* SiP2O7 (P63/m): DFT-HSE06 computed direct band gap 8.258 eV
* ZrTi2SnS8 (zirconium titanium tin sulfide) (C2/m, monoclinic): GFN1-xTB (tight binding) ΘD (elastic) 274.4 K
* tetragonal Sr2NiWO6: vdW-DF-cx largest local magnetic moment (spin contribution) 1.563 μB [expt.: ordered moment 1.9 μB (for Ni, give or take 0.2, at 1.5 K, by neutron diffraction, on a powder)]
* intermetallic Sc4MoIr3 (I4/mmm, tetragonal): MS1 (remark: doubtful) formation energy from the elements -0.60 eV atom⁻¹
* BeCuGaSe3 (beryllium copper gallium selenide) (Cc, monoclinic), -1% (001) biaxial strain: PBE0 computed direct band gap 2.896 eV
* intermetallic Ba2PdAg3Ga4 (P-4m2, tetragonal): r²SCAN+SOC formation energy from the elements -0.39 eV atom⁻¹
* Nb5Te2 (I4/mmm): vdW-DF-cx computed energy gap 0.00 eV
* Pb2Ge3C (Cm, monoclinic), at p = 2 GPa: DFT-PBEsol density of electronic states g(E) within roughly 0.2 eV on either side of the Fermi level 0.142 states/eV per atom
* RhB2 (rhodium boride) (Pmmn, orthorhombic): DFT-PBEsol computed energy gap 0.00 eV
* ordered In0.5Ga0.5P0.75Sb0.25 (Cm, monoclinic), -1.5% (010) biaxial strain: DFT-PBEsol maximum first-shell bond length around indium 2.693 Å, perpendicular strain ε⊥ along the (010) normal 1.156 %
* SrAs (strontium arsenide) (C2/m, monoclinic): DFT-r2SCAN cell volume per atom 33.7 Å³/atom
* intermetallic Au4In3Sn3 (P3m1, trigonal): DFT-HSE06 (remark: doubtful: it includes the strain energy of another functional's geometry) formation energy from the elements -0.18 eV atom⁻¹